Mg2Ir5SiB2 (P4/mbm): theory against experiment

### Volume
| source | value | notes |
|---|---|---|
| experiment | 12.56 Å³/atom | diffraction |
| r2SCAN meta-GGA | 12.61 Å³/atom | calculated |
| DFT (PBE) | 12.86 Å³/atom | calculated |
| DFT (PBEsol) | 12.52 Å³/atom | calculated |